crystal	system	theory	volume [Å³ per atom]	lab value
modified spinel Mg2SiO4	pressurized to 5 GPa	rigid-ion Morse (force field)	10	Mg2SiO4 (Imma) at ambient pressure: volume = 9.61 Å³/atom (diffraction)